DFT results

C10H14O4Pt (space group P-1), at 4 GPa
functional: HISS
calculated smallest direct gap: 3.953 eV

PuRuB4 (space group Cmmm)
functional: PET-OMat-S (machine-learned potential)
remark: not the ground state
volume: 10.2 Å³/atom

Sn2Ge2SSe3 (space group I4/mmm), at 2 GPa
functional: DFT-r2SCAN
calculated band gap: 0.00 eV

chalcopyrite AgAlS2 (space group I-42d), -2% biaxial strain in the (100) plane
functional: SCAN
calculated band gap: 2.44 eV
experiment: unstrained AgAlS2 (I-42d): band gap = 3.13 eV (single crystal, room-temperature gap)

C2H6N10S2 (space group P-1)
functional: HSE06+D3
density: 1.819 g/cm³
mean distance to the nearest neighbour: 1.249 Å
lattice constant a: 5.446 Å
lattice constant b: 5.818 Å
lattice constant c: 7.141 Å
mean distance from the S site to its first shell of neighbours: 1.699 Å

AgInSb (space group I4mm)
functional: HSE03
density of states within about 0.2 eV of the Fermi level: 0.383 states/eV per atom
mean Fermi velocity: 9.777 10⁵ m/s

Fe5Ge (space group P4/mmm)
functional: MS1
magnetic moment: 2.03 μB/atom

AuCu2GaS4 (space group C2)
functional: DFT-r2SCAN
density of states within about 0.4 eV of the Fermi level: 0.577 states/eV per atom
energy relative to the I-42m order: -1.230 meV/atom